Simulation summary

[r2SCAN] cubic LiYRhSb (space group F-43m, No. 216): volume per atom = 18 Å3/atom
[r2SCAN] tetragonal Cr3NiH4 (space group P4/mmm, No. 123): volume per atom = 8 Å3/atom
[r2SCAN] orthorhombic Rb2YF5 (space group Cmcm, No. 63): volume per atom = 19 Å3/atom
[r2SCAN] orthorhombic Ti4NiH5 (space group Imm2, No. 44): volume per atom = 9 Å3/atom
[r2SCAN] rhombohedral Zr2CN (space group R-3m, No. 166): volume per atom = 13 Å3/atom
[r2SCAN] trigonal Na12Sn2Te3 (space group P-3m1, No. 164): volume per atom = 32 Å3/atom
[r2SCAN] AlSbO3 (space group R-3): volume per atom = 15 Å3/atom
[r²SCAN+rVV10] orthorhombic RbK2InP2 (space group Ibam, No. 72): volume per atom = 32 Å3/atom
[r²SCAN+rVV10] orthorhombic NaGe2N3 (space group Cmc21, No. 36): volume per atom = 12 Å3/atom
[r2SCAN] tetragonal Mg2Ga2Al (space group I4/mmm, No. 139): volume per atom = 18 Å3/atom
[r2SCAN] tetragonal barium sulphate (space group I41/amd, No. 141): volume per atom = 14 Å3/atom; vs lab value: BaSO4 (Pnma): volume = 14.44 Å³/atom (diffraction)
[r2SCAN] K2SrCoH5 (space group I4mm): volume per atom = 15 Å3/atom